Computed values

[r²SCAN+D3(BJ)] trigonal HfSSe (P3m1, no. 156), -1% biaxial strain in the (0001) plane: lattice constant a = 3.654 Å, lattice constant c = 24.29 Å, density = 6.850 g/cm³, mean distance to the nearest neighbour = 2.585 Å, shortest distance from S to its first shell of neighbours = 2.533 Å, longest distance from S to its first shell of neighbours = 2.546 Å
[HSE] tetragonal BaGaAlSe4 (P4/nbm, no. 125): lattice constant a = 8.120 Å, lattice constant c = 6.240 Å, density = 4.440 g/cm³, mean distance to the nearest neighbour = 2.548 Å, shortest distance from Al to its first shell of neighbours = 2.398 Å, longest distance from Al to its first shell of neighbours = 2.398 Å
[r²SCAN] FeIr7 (Fm-3m), at 10 GPa (remark: not the ground state): lattice constant a = 7.595 Å, density = 21.25 g/cm³, mean distance to the nearest neighbour = 2.685 Å, shortest distance from Ir to its first shell of neighbours = 2.685 Å, longest distance from Ir to its first shell of neighbours = 2.685 Å, change in volume = -2.683 %
[r²SCAN] orthorhombic Mg3STe2 (Imm2, no. 44): lattice constant a = 4.380 Å, lattice constant b = 13.19 Å, lattice constant c = 6.152 Å, density = 3.366 g/cm³, mean distance to the nearest neighbour = 2.576 Å
[r²SCAN] tetragonal Cs2VOF5 (I4mm, no. 107): lattice constant a = 6.277 Å, lattice constant c = 9.208 Å, density = 3.916 g/cm³, mean distance to the nearest neighbour = 2.098 Å
[r²SCAN] monoclinic Cs3RbLi2P2 (Pm, no. 6), -3% uniaxial strain along [100]: lattice constant a = 6.369 Å, lattice constant b = 6.297 Å, lattice constant c = 7.193 Å, density = 3.383 g/cm³, mean distance to the nearest neighbour = 3.015 Å, shortest distance from Cs to its first shell of neighbours = 3.616 Å
[r²SCAN] Y2CoNiB2N2 (P-4m2): lattice constant a = 3.470 Å, lattice constant c = 7.470 Å, density = 6.371 g/cm³, mean distance to the nearest neighbour = 1.854 Å
[GGA-PBEsol] tetragonal GaB2N2P (I-4m2, no. 119): lattice constant a = 2.976 Å, lattice constant c = 12.93 Å, density = 4.361 g/cm³, mean distance to the nearest neighbour = 1.772 Å, shortest distance from Ga to its first shell of neighbours = 1.920 Å, longest distance from Ga to its first shell of neighbours = 1.920 Å
[rev-vdW-DF2] 3R-WS2 (R3m, no. 160), at 6 GPa: lattice constant a = 3.133 Å, lattice constant c = 17.40 Å, density = 8.352 g/cm³, mean distance to the nearest neighbour = 2.400 Å, shortest distance from W to its first shell of neighbours = 2.399 Å, longest distance from W to its first shell of neighbours = 2.401 Å; vs lab value: WS2 (3R, R3m) at ambient pressure: density = 7.73 g/cm³; WS2 (rhombohedral, R3m) at ambient pressure: a = 3.162, c = 18.5 Å
[r²SCAN] hexagonal Sc2HfZn6 (P6/mmm, no. 191): lattice constant a = 7.457 Å, lattice constant c = 3.147 Å, density = 7.240 g/cm³, mean distance to the nearest neighbour = 2.634 Å
[r²SCAN] monoclinic VMoSi4 (C2/m, no. 12): lattice constant a = 8.402 Å, lattice constant b = 3.168 Å, lattice constant c = 6.310 Å, density = 5.531 g/cm³, mean distance to the nearest neighbour = 2.560 Å, β of the conventional cell = 112.0 °
[HSE] tetragonal RbLiGa2S4 (I-4, no. 82): lattice constant a = 6.491 Å, lattice constant c = 9.126 Å, density = 3.110 g/cm³, mean distance to the nearest neighbour = 2.441 Å, longest distance from Ga to its first shell of neighbours = 2.317 Å
[r²SCAN] TaNbAsP (Imm2): lattice constant a = 3.367 Å, lattice constant b = 3.412 Å, lattice constant c = 11.58 Å, density = 9.477 g/cm³, mean distance to the nearest neighbour = 2.558 Å, mean distance from P to its 6 nearest neighbours = 2.552 Å
[r²SCAN] trigonal K3H2F (P-3m1, no. 164): lattice constant a = 3.904 Å, lattice constant c = 9.564 Å, density = 1.819 g/cm³, mean distance to the nearest neighbour = 2.745 Å
[r²SCAN] monoclinic LaY3Pd4O10 (Pm, no. 6), -1.2% biaxial strain in the (001) plane: lattice constant a = 6.398 Å, lattice constant b = 5.445 Å, lattice constant c = 6.578 Å, density = 7.184 g/cm³, mean distance to the nearest neighbour = 2.088 Å, shortest distance from Pd to its first shell of neighbours = 2.005 Å
[r²SCAN] tetra-auricupride (AuCu), +2% uniaxial strain along [110]: lattice constant a = 2.903 Å, lattice constant c = 3.442 Å, density = 14.92 g/cm³, mean distance to the nearest neighbour = 2.674 Å, shortest distance from Au to its first shell of neighbours = 2.674 Å, longest distance from Au to its first shell of neighbours = 2.903 Å; vs lab value: unstrained AuCu (tetra-auricupride, P4/mmm): density = 15.03 g/cm³; unstrained AuCu (P4/mmm): a = 2.8, c = 3.67 Å (X-ray diffraction)
[r²SCAN] tetragonal MgCd2S3 (I-4m2, no. 119), +0.5% uniaxial strain along [001]: lattice constant a = 4.103 Å, lattice constant c = 17.44 Å, density = 3.906 g/cm³, mean distance to the nearest neighbour = 2.499 Å, shortest distance from S to its first shell of neighbours = 2.453 Å, longest distance from S to its first shell of neighbours = 2.547 Å
[r²SCAN] rhombohedral SrAlInSnO6 (R3, no. 146): lattice constant a = 5.361 Å, lattice constant c = 14.68 Å, density = 6.056 g/cm³, mean distance to the nearest neighbour = 2.022 Å
[r²SCAN] tetragonal Sc2HfCu (P4/mmm, no. 123), +0.5% uniaxial strain along [001]: lattice constant a = 3.160 Å, lattice constant c = 8.062 Å, density = 6.848 g/cm³, mean distance to the nearest neighbour = 2.903 Å, shortest distance from Sc to its first shell of neighbours = 2.817 Å, longest distance from Sc to its first shell of neighbours = 3.432 Å
[r²SCAN+rVV10] trigonal NbMoSeTe3 (P3m1, no. 156): lattice constant a = 3.562 Å, lattice constant c = 13.86 Å, density = 7.095 g/cm³, mean distance to the nearest neighbour = 2.697 Å
[HSE] orthorhombic CdZn2S2Se (C222, no. 21): lattice constant a = 3.814 Å, lattice constant b = 7.042 Å, lattice constant c = 9.118 Å, density = 5.238 g/cm³, mean distance to the nearest neighbour = 2.437 Å, shortest distance from Cd to its first shell of neighbours = 2.572 Å
[r²SCAN] tetragonal MgHfZrPd (P4mm, no. 99): lattice constant a = 3.270 Å, lattice constant c = 7.452 Å, density = 8.344 g/cm³, mean distance to the nearest neighbour = 2.870 Å
[r²SCAN] cubic IrPdCuGa (F-43m, no. 216): lattice constant a = 5.995 Å, density = 13.32 g/cm³, mean distance to the nearest neighbour = 2.596 Å
[r²SCAN] LuSc3S4F4 (I4mm): lattice constant a = 5.063 Å, lattice constant c = 13.26 Å, density = 5.024 g/cm³, mean distance to the nearest neighbour = 2.447 Å, shortest distance from Sc to its first shell of neighbours = 2.329 Å, longest distance from Sc to its first shell of neighbours = 2.330 Å